garnet-type Al2Co3Si3O12 by LAK -> calculated band gap 2.5 eV
zinc-blende CdTe (F-43m) by DFT-r2SCAN -> B_0 40 GPa [observed: bulk modulus = 42 GPa (zincblende, powder, high-pressure XRD)]
hexagonal La2O2S (P-3m1), on the r2SCAN structure by DD-r²SCANH with spin-orbit coupling -> calculated minimum direct energy gap 4.99 eV
CsCl-type thallium monobromide by PET-OMat (a learned potential that was trained on PBE), at its own relaxed structure and not DFT's -> ΔH_f -0.8 eV atom⁻¹ [observed: formation enthalpy = -173.2 kJ/mol (298.15 K)]
NiLa (Cmcm, orthorhombic) by AM05 -> ΔH_f -0.3 eV atom⁻¹ [observed: formation enthalpy = -49.6 kJ/mol, or -0.257 eV/atom (298 K, high temperature calorimetry)]
Ba4Ge3S9Cl2 (P63) by DFT (LDA) -> ΔH_f -1.5 eV atom⁻¹
ReO3-type scandium(III) fluoride by optB88-vdW -> B_0 94 GPa [observed: bulk modulus = 60 GPa (powder, high-pressure diffraction in silicone oil)]
orthorhombic zinc monoantimonide by MS2 -> B_0 58 GPa [observed: bulk modulus = 54.8 GPa (roughly, at 300 K, from ultrasonic elastic constants)]
half-Heusler SnPdHf by AM05 -> atomic volume 21 Å³/atom [observed: volume = 20.83 Å³/atom (diffraction)]
zircon-type terbium(III) phosphate by AM05 -> rigidity modulus μ of the isotropic aggregate 61.4 GPa, isotropic modulus of elasticity E 161 GPa, Poisson coefficient ν in the isotropic approximation 0.312, C11 261 GPa, C12 28.9 GPa, C13 96.6 GPa
W2BiErO9 (Pnma, orthorhombic), using the r²SCAN-relaxed structure by DD-RSH-CAM (remark: 4f levels left out) -> calculated band gap 5.2 eV
zinc blende indium monophosphide (F-43m, cubic) by MS2 -> cell length a 5.905 angstrom [observed: a = 5.87 Å (300 K)]
rhombohedral lithium metaniobate (R3c, rhombohedral) by MS2 -> atomic volume 11 Å³/atom [observed: volume = 10.62 Å³/atom (300 K, diffraction)]
CsCl-type AgLa by DFT-r2SCAN -> ΔH_f -0.3 eV atom⁻¹
FeSi-type osmium monosilicide (P2_13, cubic) by optB88-vdW -> atomic volume 14 Å³/atom [observed: volume = 13.22 Å³/atom (diffraction)]
Co2MnGe (Fm-3m) by AM05 -> cell length a 5.645 angstrom [observed: a = 5.743 Å (L2_1 full Heusler)]
MnP-type iridium monosilicide by MS2 -> cell length a 5.530 angstrom, b 3.202 angstrom, lattice parameter c 6.286 angstrom [observed: a = 5.558, b = 3.211, c = 6.273 Å (diffraction, on the paper's own axes)]
Ni13Nd3B2 (P6/mmm, hexagonal) by rVV10 (remark: 4f moments left out) -> magnetization M 0.1 μ_B/atom [observed: Ni13Nd3B2 (phase not stated): saturation moment per atom = 0.381 μB (4.2 K, at 9 T)]
dicopper tin trisulfide (Cu2SnS3) (Cc, monoclinic) by vdW-DF2 -> ΔH_f -0.4 eV atom⁻¹ [observed: formation enthalpy = -264 kJ/mol, or -0.456 eV per atom (from its formation enthalpy from sulphides)]
Si-wadeite (potassium tetrasilicate) by PBE0 -> atomic volume 12 Å³/atom [observed: volume = 12.00 Å³/atom (diffraction)]
CsCl-type nickel monoaluminide by optB86b-vdW -> cell length a 2.877 angstrom [observed: a = 2.88 Å (CsCl type, 298 K)]
iron(II) orthosilicate olivine by DFT-PBEsol -> spin moment of iron 3.37 μ_B [observed: ordered moment = 3.83 μB (fayalite, for Fe, 35 K, M2 site, neutron diffraction)]
demicheleite-(Br) (bismuth thiobromide), geometry optimized at the r²SCAN+rVV10 level by G0W0@r²SCAN, plus r²SCAN's shift by spin-orbit coupling -> calculated band gap 2.3 eV [observed: band gap = 1.95 eV (experimental value quoted from Springer Materials)]
L12 Rh3Th by LAK -> atomic volume 18 Å³/atom [observed: volume = 17.73 Å³/atom (diffraction)]